Calculated properties

Within HSE06, rhombohedral SnGeSi8 in R3m, #160 is found to have a calculated direct band gap of 0.994 eV.
monoclinic GaAlAs2 in Cm, #8 (ε_[100] = -0.75%, uniaxial) was studied in HSE06@PBE, where its calculated direct band gap equals 1.797 eV.
Within HSE06@PBE, GeSi2N4 in Pm (+1.5% uniaxial strain along [100], other dimensions held) is found to have a calculated direct band gap of 4.902 eV.
orthorhombic ZrHf3O8 in Cmmm, #65 (+3.6% shear, axes [001] and [100]) was studied in PBE, where its calculated direct band gap equals 3.703 eV.
trigonal Mg4S2SeTe in P3m1, #156 was studied in rev-vdW-DF2, where its calculated direct band gap equals 1.262 eV.
Within PBE0@PBE, rutile zinc(II) fluoride (+1.6% equibiaxial strain in (001)) is found to have a calculated direct band gap of 6.917 eV. In experiments on unstrained ZnF2 (P42/mnm), the band gap is 7.0 eV.
Within PBEsol, CuAu-ordered AlGaN2 (+2% (001) biaxial strain, out-of-plane dimension fixed) is found to have a calculated direct band gap of 2.514 eV.
monoclinic MgZn2O3 in C2/m, #12 (ε_[100] = +1.6%, uniaxial) was studied in PBE, where its calculated direct band gap equals 1.740 eV. Experiment gives MgZn2O3 (alloy, P63mc) a band gap of 3.99 eV (film, optical transmission).
Within TPSS, rhombohedral In2GaAl2P5 in R3m, #160 is found to have a calculated direct band gap of 1.268 eV.
Sr2AlTaO6 in P4/mmm (+1% uniaxial strain along [100], other dimensions held) was studied in PBE, where its calculated direct band gap equals 1.693 eV.
GeSc4Te7 in P-3m1 was studied in PBE0, where its calculated direct band gap equals 2.422 eV.
Within rSCAN, InGaO3 in Cm (+3% uniaxial strain along [001], other dimensions held) is found to have a calculated direct band gap of 1.649 eV. As measured, unstrained InGaO3 (β-Ga2O3 type, C2/m) has a band gap of 3.3 eV (approximate).
GeBi2Sb2Te7 in P-3m1 (-3% uniaxial strain along [11-20]) was studied in rev-vdW-DF2 (remark: doubtful: the gap is so narrow that the bands may be crossed or inverted), where its calculated direct band gap equals 0.140 eV.
Li2HfWO6 in R3 (-1.5% uniaxial strain along [0001]) was studied in PW91, where its calculated direct band gap equals 3.119 eV.
Within HSE06@PBE, orthorhombic AlB3N4 in Pmm2, #25 (at 2 GPa) is found to have a calculated direct band gap of 4.063 eV.
Within PBEsol, orthorhombic SnGeO4 in Cmmm, #65 (+1.5% shear, axes [100] and [001]) is found to have a calculated direct band gap of 0.963 eV.
A sheet of In6TeSe3S2 was studied in BLYP+D3, where its calculated direct band gap equals 1.268 eV.
Within B3LYP, KAlF4 in I-4m2 is found to have a calculated direct band gap of 9.092 eV.
trigonal GaBP2 in P3m1, #156 (-1% equibiaxial strain in (0001)) was studied in HSE06@PBE, where its calculated direct band gap equals 1.964 eV.
Within rev-vdW-DF2, rhombohedral carborundum (SiC) in R3m, #160 is found to have a calculated direct band gap of 1.692 eV. As measured, SiC (cubic, F-43m) has a smallest direct gap of 6.0 eV (300 K).
ZnSiO3 in Ibam (-0.5% uniaxial strain along [010]) was studied in HSE06@PBE, where its calculated direct band gap equals 5.586 eV.
Within HSE06, orthorhombic GeTi2O6 in C222, #21 is found to have a calculated direct band gap of 5.381 eV.
tetragonal Ga2S2Te in I41md, #109 was studied in HSE06@PBE, where its calculated direct band gap equals 3.029 eV.
3R-tungsten(IV) sulfide (-1.5% equibiaxial strain in (0001)) was studied in PBE0@PBE, where its calculated direct band gap equals 3.365 eV. Measurements on unstrained WS2 (3R, R3m) find a smallest direct gap of 2.06 eV (77 K, A exciton transition energy, exciton binding not added).
hexagonal Cd2SSe in P63mc, #186 was studied in PBE, where its calculated direct band gap equals 0.651 eV.
Within WC, rhombohedral Sc4GaN5 in R-3m, #166 is found to have a calculated direct band gap of 1.276 eV.
trigonal silver thioaluminate (AgAlS2) in P3m1, #156 was studied in PBE+D3(BJ), where its calculated direct band gap equals 1.817 eV. As measured, AgAlS2 (chalcopyrite, I-42d) has a band gap of 3.13 eV.
tetragonal scandium(III) phosphate (ScPO4) in I-4, #82 was studied in r2SCAN0, where its calculated direct band gap equals 7.842 eV.
An isolated sheet of NbS2Br2 was studied in HSE06@PBE, where its calculated direct band gap equals 2.565 eV.
Within PBEsol, rhombohedral Sc2GaAlO6 in R3, #146 is found to have a calculated direct band gap of 4.795 eV.
tetragonal GaN5O14 in I-4, #82 (+1.5% equibiaxial strain in (001)) was studied in HSE06@PBE, where its calculated direct band gap equals 3.896 eV.
Sn3GeO4 in Cm was studied in HSE06@PBE, where its calculated direct band gap equals 2.283 eV.